DFT results

AuRbCsP (P2_1/m) was studied in GGA-PBEsol, where its hole effective mass (harmonic mean over directions) equals 0.939 m0, its Voigt–Reuss–Hill shear modulus equals 7.80 GPa, its Young's modulus (Voigt–Reuss–Hill average) equals 20.74 GPa, its ν_VRH equals 0.330, its polycrystalline longitudinal elastic wave velocity v_l equals 2.296 km/s and its transverse elastic wave velocity in the polycrystal equals 1.157 km/s.
In4Bi3Sb (P-43m) was studied in PET-OMAD-S (machine-learned potential), where its atomic volume equals 37.1 Å^3/atom.
TiSiC2 (P6_3mc) was studied in PET-OMAD-S+D3(BJ) (machine-learned potential), where its softest optical mode frequency at q = 0 (negative if unstable) equals 100.7 1/cm, its Tr(κ_L)/3 at 300 K equals 60.34 W/mK, its κ_L perpendicular to c at 300 K equals 76.68 W/mK, its κ_ph ∥ c at 300 K equals 27.64 W/mK and its mean phonon thermal conductivity κ_ph at 300 K, excluding phonon-isotope scattering equals 64.08 W/mK.
AlRuBa2O6 (Fm-3m) was studied in GGA-PBEsol (remark: not the ground state), where its elastic constant C44 equals 124.1 GPa, its maximum atom-resolved spin moment equals 1.460 Bohr magnetons, its ν_VRH equals 0.256, its polycrystalline longitudinal elastic wave velocity v_l equals 6.674 km/s, its transverse elastic wave velocity in the polycrystal equals 3.821 km/s and its elastic Debye temperature θ_D equals 550.7 K.
Within PBEsol+D3, GaCdSbSe (R3m) ((0001) in-plane biaxial strain of -3%, no out-of-plane cell relaxation) is found to have a theoretical band gap of 0.18 eV.
Within MACE-MPA-0 (machine-learned potential), magnesium cyanamide (MgCN2) (R-3m) (ε_biax = -1% in the (0001) plane) is found to have an atomic volume of 11.3 Å^3/atom.
Within rVV10, Si4GeSn3 (Pmm2) (+1.6% biaxial strain in the (010) plane) is found to have a DOS within ~0.2 eV of E_F of 0.076 states/eV per atom, a strain energy E_s of 4.895 meV per atom and a direction-averaged in-plane stress σ_ip (positive for tension) of 1.791 GPa.
Within GGA-PBEsol, GaPdSrBa (R3m) (under an applied pressure of 4 GPa) is found to have a theoretical band gap of 0.00 eV.
GaPt2La (R-3m) was studied in PET-OMAD-S (machine-learned potential), where its K_0 equals 102 GPa.
Within GGA-PBEsol, AlW2Si3 (P4mm) is found to have an intrinsic resistivity at 300 K of 22.8 uOhm cm.
When BaSi (Cmcm) is measured, the volume is 30.97 Å³/atom (diffraction). barium monosilicide (BaSi) (Cmcm) was studied in MACE-MPA-0 (machine-learned potential), where its atomic volume equals 31.6 Å^3/atom.
Within SevenNet-0 (machine-learned potential), AlPtMg2 (P6_3/mmc) is found to have a heat of formation of -0.71 eV/atom.